DFT results

AlBN2 (#8), -1.5% isotropic strain within the (001) plane; MS-B86bl; computed bandgap 3.3 eV
IrAl (#156); DFT (LDA); density of states within about 0.2 eV of the Fermi energy 0.600 states/eV per atom
CdHgTe2 (Pmn21), at 1 GPa; r2SCAN+SOC; average volume per atom 34 A^3/atom
Sc2In2AlN5 (C2/m); PET-OMat-S (machine-learned potential); B0 176 GPa
HfTiN2 (#51), keeping the HfMoN2 lattice; DFT (LDA); density of states within about 0.2 eV of the Fermi energy 0.434 states/eV per atom
TiVAs (#129); DFT-r2SCAN; electrical resistivity at 300 K 40 uOhm cm
In3Al2SbTe6 (#12); DFT-r2SCAN; cell parameter a 7.407 angstrom; lattice parameter b 12.74 angstrom; unit-cell edge length c 7.998 angstrom; calculated density 5.943 g/cm^3; nearest-neighbor distance averaged over all atoms 2.965 angstrom; β angle of the conventional unit cell 107.9 degrees
Sb3Ga2As5 (#160); DFT-PBEsol; average volume per atom 29 A^3/atom
Mg2RhAl2In (#12); DFT-PBEsol; aggregate shear-wave velocity VS 3.097 km/s; Debye characteristic temperature from elastic data 392.0 K
PtAg3 (#221); DFT-r2SCAN; average vF 9.449 10⁵ m/s
InAl4P3As2 (#119); r2SCAN+SOC; electron effective mass 0.39 m_e
HfSn3S4Se4 (#156); rev-vdW-DF2 (remark: doubtful); hole eff. mass (directional harmonic avg.) 0.519 m_e
silicon ditelluride (SiTe2) (#72), P = 6 GPa; rVV10; average volume per atom 27 A^3/atom
TiNiGa (#189); MACE-MPA-0 (machine-learned potential); average volume per atom 14 A^3/atom [experiment: volume 14.08 Å³/atom (diffraction)]
MnRh2Ga (Fm-3m); DFT-HSE06; average volume per atom 14 A^3/atom
Ta6W4CuRh (#139); DFT-PBEsol; B0 248 GPa